First-principles data

crystal & space group & system & method & remark & volume [Å³/atom] & measured \\
\hline
PdPtB & P2/m & (001) in-plane biaxial strain of +1.5% & r2SCAN meta-GGA & - & 13.0 & - \\
Ni$_2$AuIn$_2$ & P3m1 & under 16 GPa & HSE06 hybrid DFT & - & 15.2 & - \\
Hf3TiS4Se4 & P-3m1 & - & rev-vdW-DF2 & - & 22.6 & - \\
TaNbVN$_3$ & P3m1 & (0001) in-plane biaxial strain of +0.5% & PET-OMAD-S (machine-learned potential) & - & 10.0 & - \\
Bi$_2$TeO$_6$ & Cmce & - & MACE-MPA-0 (machine-learned potential) & - & 14.2 & - \\
Pb3SeO6 & R-3 & - & SCAN+rVV10 & - & 14.4 & - \\
Co4GeSi & P4/mmm & - & DFT (PBEsol) & - & 12.4 & - \\
Au$_2$AlBSe$_4$ & I$\bar{4}$ & - & DFT (PBEsol) & - & 21.1 & - \\
Sc6PBi5 & C2/m & - & DFT (PBEsol) & - & 24.7 & - \\
SbN$_3$ & R3 & - & DFT-LDA & - & 12.3 & - \\
PtGe$_3$SSe$_3$ & Cm & - & DFT (PBEsol) & - & 22.1 & - \\
ordered In$_{0.25}$Ga$_{0.75}$P & P3m1 & (10$\bar{1}$0) in-plane biaxial strain of -2% & rev-vdW-DF2 & - & 21.2 & - \\
Ga2STe2 & C2/m & - & MACE-MPA-0+D3(BJ) (machine-learned potential) & - & 29.7 & - \\
Co7Al & Fm-3m & -0.8% biaxial strain in the (001) plane & EAM (force field) & - & 11.7 & - \\
Ag2NiPbO4 & P2/m & - & HSE06 hybrid DFT & not the ground state & 14.1 & - \\
Ac$_2$HfN$_2$Te$_2$ & I4/mmm & - & DFT (PBEsol) & - & 23.0 & - \\
La4ScGa3O12 & P-1 & - & PET-OMat-S (machine-learned potential) & - & 12.6 & - \\
CdMg$_5$Te$_6$ & P3m1 & - & HSEsol & - & 33.2 & - \\
SrYF5 & P4/mmm & - & DFT (PBEsol) & - & 12.8 & - \\
HfAu$_2$ & I4/mmm & - & r2SCAN meta-GGA & - & 18.3 & - \\
orthopyroxene magnesium metagermanate & - & (001) in-plane biaxial strain of -2.25% & r2SCAN+D3(BJ)-ATM & - & 10.9 & unstrained MgGeO3 (C2/c): volume 10.88 Å³/atom (293 K, diffraction) \\
tetragonal Ni$_{3}$Ru$_{3}$IrMo & P$\bar{4}$m2 & - & DFT (PBEsol) & - & 12.6 & - \\
Mn$_3$Co$_4$Pb & P4/mmm & - & r2SCAN meta-GGA & - & 12.9 & - \\
MgBe$_3$Se$_4$ & P$\bar{4}$3m & (001) in-plane biaxial strain of -1.5% & r2SCAN meta-GGA & - & 19.1 & - \\
alpha-silver gallate & - & -0.8% [0001] uniaxial strain & DFT (PBEsol) & - & 11.9 & unstrained AgGaO2 (Pna21): volume 13.59 Å³/atom (293 K, diffraction) \\
ordered Ge$_{0.6}$Sn$_{0.4}$Se & I4/mmm & - & PET-OMat-S (machine-learned potential) & - & 25.3 & - \\
Hf$_4$Mo & R$\bar{3}$m & - & HSEsol & - & 20.3 & - \\
Zr2PdCu & P4/mmm & - & r2SCAN meta-GGA & - & 17.9 & - \\
Ga$_6$NSb$_5$ & P3m1 & - & PET-OMat-S (machine-learned potential) & - & 27.1 & - \\
La$_6$BiSbO$_6$ & Cm & - & DFT (PBEsol) & - & 21.7 & - \\
RhCo & Pm$\bar{3}$m & - & DFT (PBEsol) & - & 12.5 & - \\
ScCr$_4$C$_4$ & I4/m & +0.5% [110] uniaxial strain & PET-OMat-S (machine-learned potential) & - & 10.3 & - \\